Computed values

Within LDA, trigonal Ga8Te3Se3S2 (P3m1) is found to have a mean atomic volume of 25.0 Å^3/atom.
Within PBE+D3, rhombohedral Ga3AlO6 (R3) is found to have a mean atomic volume of 9.6 Å^3/atom.
Within r²SCAN, rhombohedral In (R-3m) is found to have a mean atomic volume of 26.9 Å^3/atom. Measurements on In (I4/mmm) find a volume of 25.49 Å³/atom (diffraction).
tetragonal Au7Fe (I4/mmm) was studied in EAM (force field), where its mean atomic volume equals 16.2 Å^3/atom.
Within r²SCAN, marcasite-type RuSb2 (Pnnm) (-2% biaxial strain in the (001) plane) is found to have a mean atomic volume of 20.9 Å^3/atom. In experiments on unstrained RuSb2 (Pnnm), the volume is 21.05 Å³/atom (diffraction).
hexagonal CoW (P-6m2) was studied in GGA-PBEsol, where its mean atomic volume equals 13.1 Å^3/atom.
Mg3Sn (Pm-3m) was studied in GGA-PBE, where its mean atomic volume equals 22.6 Å^3/atom.
Within GGA-PBEsol, orthorhombic CuY2KS4 (Cmcm) is found to have a mean atomic volume of 21.9 Å^3/atom. When it is measured, the volume is 22.50 Å³/atom (diffraction).
Within rVV10, orthorhombic B2NAs (Amm2) is found to have a mean atomic volume of 14.0 Å^3/atom.
trigonal In6N5P (P3m1) (+0.8% isotropic strain within the (0001) plane) was studied in GFN1-xTB (tight binding), where its mean atomic volume equals 19.0 Å^3/atom.
Within PET-MAD-S 1.6 (machine-learned potential), rhombohedral ZnGeAs2 (R3m) is found to have a mean atomic volume of 22.8 Å^3/atom. In the lab, ZnGeAs2 (I-42d) shows a volume of 22.40 Å³/atom (diffraction).
orthorhombic CuCeCaO4 (Aem2) (-0.5% isotropic strain within the (001) plane) was studied in LDA, where its mean atomic volume equals 11.9 Å^3/atom.
Within PET-OMat-S (machine-learned potential), IrRh2Co3 (Cm) is found to have a mean atomic volume of 12.7 Å^3/atom.
hexagonal NiCoMo2P2 (P-62m) (under 1.5 GPa pressure) was studied in SevenNet-l3i5 (machine-learned potential), where its mean atomic volume equals 12.2 Å^3/atom.
cubic Pt7Cu (Fm-3m) (+1% uniaxial deformation along [110]) was studied in GFN1-xTB (tight binding), where its mean atomic volume equals 16.8 Å^3/atom. Experiment gives unstrained Pt7Cu (Fm-3m) a volume of 14.77 Å³/atom (diffraction).
Within rev-vdW-DF2, trigonal MnBr2 (P-3m1) (remark: not the ground state) is found to have a mean atomic volume of 26.4 Å^3/atom.
Within GGA-PBEsol, tetragonal Pb5STe4 (I4/mmm) is found to have a mean atomic volume of 32.0 Å^3/atom.
Within GGA-PBE, perovskite AlTi3C is found to have a mean atomic volume of 14.6 Å^3/atom.
Within MACE-MPA-0 (machine-learned potential), GaAl3O6 (R32) is found to have a mean atomic volume of 9.0 Å^3/atom.
tetragonal Cu4PtRuCo2 (P4mm) was studied in GGA-PBE, where its mean atomic volume equals 12.5 Å^3/atom.
rhombohedral MgCs4As2Cl12 (R-3m) was studied in GGA-PBEsol, where its mean atomic volume equals 28.8 Å^3/atom.
orthorhombic GaTlOSe (Pmm2) was studied in MACE-MPA-0 (machine-learned potential), where its mean atomic volume equals 23.2 Å^3/atom.
hexagonal PdCo (P-6m2) was studied in SevenNet-l3i5 (machine-learned potential), where its mean atomic volume equals 13.5 Å^3/atom.
Ge3SiC2 (P3m1) was studied in LDA, where its mean atomic volume equals 14.5 Å^3/atom.